Calculated properties

Crystal & Symmetry & Case & Functional & Remark & Result & experiment \\
\hline
In₆P₅As & Cm, #8 & - & GFN1-xTB (tight binding) & - & volume per atom 26.8 Å^3/atom & - \\
Zr₂SSe₃ & P3̄m1, #164 & - & optB88-vdW & doubtful: it includes the strain energy of another functional's geometry & E_f -1.39 eV/atom & - \\
Ir-Pd-Au compound Ir₄Pd₃Au₃ & Pmmm, #47 & periodic 1/1 multilayer & MACE-MPA-0 (machine-learned potential) & - & bulk modulus B_0 208 GPa & - \\
indium sulfide InS & - & nanosheet, two monolayers in the same orientation, sulfur above indium & PBEsol+D3(BJ) & - & ionization potential (IP) 6.00 eV & - \\
AlGaIn₂As₂P₂ & Pm, #6 & periodic 2/2 multilayer & PBEsol & - & average distance between P and its 4 nearest neighbours 2.463 Å; average distance between As and its 4 nearest neighbours 2.536 Å & - \\
2H-ScCuO₂ & - & - & rigid-ion Morse (force field) & - & volume per atom 12.7 Å^3/atom & volume = 12.79 Å³/atom (300 K, diffraction) \\
cesium potassium tin phosphide CsKSn₂P₂ & P3m1, #156 & periodic 2/2 multilayer & PET-OMAD-S (machine-learned potential) & - & E_f -0.36 eV/atom & - \\
Nb₂TiHfC₂N₂ & P3m1, #156 & periodic 2/2 multilayer & LDA & - & volume per atom 10.5 Å^3/atom & - \\
bismuth telluride Bi₂Te₃ & - & nanosheet & LDA & - & ionization potential (IP) 5.52 eV & - \\
CoNiSi4 & P4/nmm & 2 + 2 superlattice & GFN1-xTB (tight binding) & - & volume per atom 14.3 Å^3/atom & - \\
lead bromide PbBr₂ & - & nanosheet, 2L, θ = 180°, Br atop Pb & PBEsol & - & ionization potential (IP) 6.95 eV & - \\
WTaSe₂S₂ & P6̄m2, #187 & periodic 2/2 multilayer & rev-vdW-DF2 & - & bulk modulus B_0 53 GPa & - \\